Computed values

We ran PET-OMat-S (machine-learned potential) on FeWSe4 (iron tungsten selenide) (P2/c) and found that its V/N is 18.7 Å3/atom.
When Sc8ZrP6 (scandium zirconium phosphide) (R-3) (at a pressure of 1.5 GPa) is calculated with PET-OMat-S (machine-learned potential), the V/N is 20.3 Å3/atom.
When PbSn4S5 (lead tin sulfide) (R-3m) is calculated with mBEEF, the V/N is 25.1 Å3/atom.
When CTe2 (P42/mnm) (at a pressure of 8 GPa) is calculated with rev-vdW-DF2, the V/N is 21.6 Å3/atom.
We ran SevenNet-l3i5 (machine-learned potential) on MnBO3 (R-3c) and found that its V/N is 9.5 Å3/atom.
We ran DFT-HSE06 on the Sr-Mn-In compound SrMnIn3 (Pm-3m) and found that its V/N is 28.5 Å3/atom.
When VCoSi (Pnma) is measured, the volume is 12.23 Å³/atom (293 K, diffraction). When VCoSi (vanadium cobalt silicide) (R-3m) is calculated with SevenNet-l3i5 (machine-learned potential), the V/N is 13.5 Å3/atom.
When MoCr2C (Cmcm) is calculated with PET-OMat-S (machine-learned potential), the V/N is 10.6 Å3/atom.
When CrPdP (chromium palladium phosphide) (P-62m) (FM configuration) is calculated with OFR2, the V/N is 13.9 Å3/atom.
When MgCd4S4Te (R3m) (+2.4% uniaxial strain parallel to [0001]) is calculated with r²SCAN+SOC, the V/N is 26.8 Å3/atom.
Experimentally, K2MnS2 (Ibam) has a volume of 27.06 Å³/atom (diffraction). When K2MnS2 (potassium manganese sulfide) (Ibam) is calculated with DFT-r2SCAN, the V/N is 27.3 Å3/atom.
When Mg2Mn2S3Se (R3m) is calculated with DFT-PBEsol (remark: not the ground state), the V/N is 22.7 Å3/atom.